Computed values

DFT-PBE predicts that GeSi (#119) has a volume of 17.3 Å³/atom. Stillinger-Weber (force field) gives Zn2SSe (P-4m2) (P-4m2 order with 67% unlike pairs) a volume of 21.5 Å³/atom. rSCAN gives GeO4Si (#65) a volume of 8.6 Å³/atom. DFT-PBE predicts that CdS3Zn2 (#146) (biaxially strained by +1% in the (0001) plane) has a volume of 22.3 Å³/atom. DFT-PBE gives HfO6SnZn2 (#146) (biaxially strained by +1.6% in the (11-20) plane) a volume of 12.1 Å³/atom. DFT-PBEsol predicts that Al2AsSb (P4/mmm) (at 2 GPa) has a volume of 20.3 Å³/atom. DFT-PBEsol gives O6RuSr2Ta (#123) (biaxially strained by +1.6% in the (001) plane) a volume of 12.9 Å³/atom. PET-OMAD-S (machine-learned potential) predicts that Ag6SbSi (#25) has a volume of 17.4 Å³/atom. DFT-PBEsol gives AuCu3-type In3Sc (#221) (biaxially strained by -1.5% in the (111) plane) a volume of 21.7 Å³/atom. Measurements on unstrained In3Sc (Pm-3m) find a volume of 22.18 Å³/atom (diffraction). GFN1-xTB (tight binding) predicts that AlGa5P6 (#8) (biaxially strained by +2% in the (001) plane) has a volume of 23.0 Å³/atom. PET-OMat-S (machine-learned potential) predicts that CdO8W2Zn (#3) has a volume of 12.4 Å³/atom. GFN1-xTB (tight binding) predicts that CdPt7 (Fm-3m) has a volume of 16.9 Å³/atom.